| compound | symmetry | system | experimental value | method | result |
|---|---|---|---|---|---|
| N6Nb5 | P63/mcm, No. 193 | -2.4% biaxial strain in the (10-10) plane, other dimensions held | - | DFT (PBE) | density of states within about 0.4 eV of the Fermi energy 0.279 states/eV per atom; mean in-plane stress σ_∥ (positive = tensile) -17.55 GPa |
| CrNaS4Te | P2/m, No. 10 | - | - | r2SCAN meta-GGA | magnetic moment per atom 0.43 μ_B/atom |
| C3N5Zr8 | C2/m, No. 12 | C2/m order with 46% unlike pairs | - | DFT (PBEsol) | volume 12.2 A^3/atom |
| Ti2NbCN2 | P-3m1 | -4.5% biaxial strain in the (0001) plane | - | DFT (PBEsol) | volume 9.4 A^3/atom |
| Co2Al5 | P63/mmc | - | volume = 13.67 Å³/atom (diffraction) | PET-OMAD-S (machine-learned potential) | volume 13.5 A^3/atom |
| O3SnZn | R32, No. 155 | - | O3SnZn (phase not stated): band gap = 3.5 eV (1e+20 carriers per cm³) | HSE06@PBE | calculated energy gap 3.00 eV |
| Li8O6V | R-3, No. 148 | - | - | r2SCAN meta-GGA | maximum site-projected spin moment 1.000 μB |
| Al2O3 | R-3, No. 148 | +2% uniaxial strain along [0001] | unstrained Al2O3 (corundum (alpha), R-3c): optical gap = 8.8 eV (300 K, optical spectroscopy) | HSE06 hybrid DFT | calculated min. direct gap 7.625 eV |
| MoN2V | P-3m1, No. 164 | +3% uniaxial strain along [0001], other dimensions held | - | DFT (PBEsol) | density of states within about 0.2 eV of the Fermi energy 0.488 states/eV per atom; Fermi-surface average of v_F 4.932 10⁵ m/s; energy relative to the unstrained structure 20.49 meV/atom; σ_uniaxial (tensile > 0) 23.73 GPa |
| CoCuNi2 | C2/m, No. 12 | - | - | EAM (force field) | Voigt–Reuss–Hill shear modulus 75.62 GPa; Young's modulus E in the Hill approximation 197.2 GPa; VRH Poisson's ratio 0.304; polycrystalline longitudinal sound velocity 5.485 km s⁻¹; shear sound speed (polycrystalline) 2.913 km s⁻¹; θ_D from elastic constants 433.5 K |
| Bi2Pd | I4/mmm, No. 139 | - | - | r²SCAN+rVV10 | wavenumber of the lowest-lying optical phonon at the Brillouin zone centre (negative if imaginary) 37.62 cm⁻¹ |
| CaP4Pd4Zr | C2/m, No. 12 | +1% biaxial strain in the (100) plane | - | DFT (PBEsol) | density of states within about 0.2 eV of the Fermi energy 0.343 states/eV per atom |
| PdAuAg6 | P4/mmm | - | - | SevenNet-0 (machine-learned potential) | ΔH_f -0.05 eV/atom |
| SnCd2Se3 | I4/mmm | - | - | DFT (PBE) | volume 24.9 A^3/atom |
| O4SiSn | F-43m, No. 216 | - | - | MACE-MPA-0 (machine-learned potential) | Voigt–Reuss–Hill shear modulus 25.42 GPa; Young's modulus E in the Hill approximation 70.34 GPa; elastic tensor component C11 117.0 GPa; elastic tensor component C12 92.66 GPa; elastic tensor component C44 41.38 GPa |
| AsFeRe | P-62m, No. 189 | at 5 GPa | - | DFT (PBE) | density of states within about 0.2 eV of the Fermi energy 0.686 states/eV per atom; spin polarization near the Fermi level 25.42 %; maximum site-projected spin moment 0.342 μB |
| antifluorite CMg2 | - | - | - | r2SCAN meta-GGA | calculated min. direct gap 1.982 eV |
| CoMnRu2 | Imm2, No. 44 | - | - | r2SCAN meta-GGA | magnetic moment per atom 1.40 μ_B/atom |
| WGe2 | I4/mmm | at 4.5 GPa | - | r2SCAN meta-GGA | wavenumber of the lowest-lying optical phonon at the Brillouin zone centre (negative if imaginary) 176.3 cm⁻¹ |
| YScGaN3 | P3m1 | on the lattice of YScInN3 | - | GW (G0W0@LDA) | calculated energy gap 1.91 eV |
| antiperovskite Ca3PbO | Pm-3m | -1% uniaxial strain along [110] | unstrained Ca3PbO (Pm-3m): volume = 22.77 Å³/atom (diffraction) | MACE-MPA-0 (machine-learned potential) | volume 23.5 A^3/atom |
| SbScTe3 | - | atomically thin sheet | - | DFT (PBEsol) | IP 5.28 eV |
| hcp Mg | P63/mmc, No. 194 | +1% biaxial strain in the (0001) plane | - | DFT (PBE) | density of states within about 0.2 eV of the Fermi energy 0.411 states/eV per atom; Fermi-surface average of v_F 10.24 10⁵ m/s; energy relative to the unstrained structure 0.868 meV/atom; mean in-plane stress σ_∥ (positive = tensile) 0.698 GPa |
| Pb5SeTe4 | C2/m | - | - | rSCAN | calculated min. direct gap 0.996 eV |
| C2ScV | R-3m, No. 166 | +0.75% biaxial strain in the (0001) plane | - | DFT-LDA | density of states within about 0.2 eV of the Fermi energy 0.214 states/eV per atom; Fermi-surface average of v_F 3.967 10⁵ m/s; energy relative to the unstrained structure 1.594 meV/atom; mean in-plane stress σ_∥ (positive = tensile) 3.549 GPa |
| GeSn | P63mc, No. 186 | - | - | r2SCAN meta-GGA | shear sound speed (polycrystalline) 2.553 km s⁻¹; θ_D from elastic constants 274.9 K |
| LuNSc3 | Pm-3m, No. 221 | - | - | PET-OMat-S (machine-learned potential) | volume 19.9 A^3/atom |
| Al3Co2Ni2 | R-3m, No. 166 | -1.2% biaxial strain in the (0001) plane | - | DFT (PBEsol) | volume 11.8 A^3/atom |
| Cd3S3Se2Zn2 | R3m, No. 160 | - | - | DFT (PBEsol) | a-axis length 4.065 angstrom; unit-cell parameter c 49.92 angstrom; mass density 5.035 g/cc; avg. NN distance r_NN 2.425 angstrom; shortest Se–neighbor distance in the first coordination shell 2.472 angstrom; maximum distance from Se to its first-shell neighbors 2.629 angstrom |
| As2CsNiTe7 | C2, No. 5 | - | - | DFT (PBE) | mass density 5.155 g/cc; avg. NN distance r_NN 2.776 angstrom; a-axis length 11.03 angstrom; cell parameter along the b axis 10.07 angstrom; unit-cell parameter c 7.363 angstrom; lattice parameter β (conventional cell) 103.5 ° |
| TaIrCo2 | P4/mmm | - | - | PET-OMat-S (machine-learned potential) | Voigt–Reuss–Hill shear modulus 154.8 GPa; Young's modulus E in the Hill approximation 386.8 GPa; elastic tensor component C11 417.1 GPa; elastic tensor component C12 223.5 GPa; elastic tensor component C13 162.9 GPa; elastic tensor component C33 390.8 GPa |
| CuFe7C2 | P4/mmm | - | - | DFT-LDA | ΔH_f 0.15 eV/atom |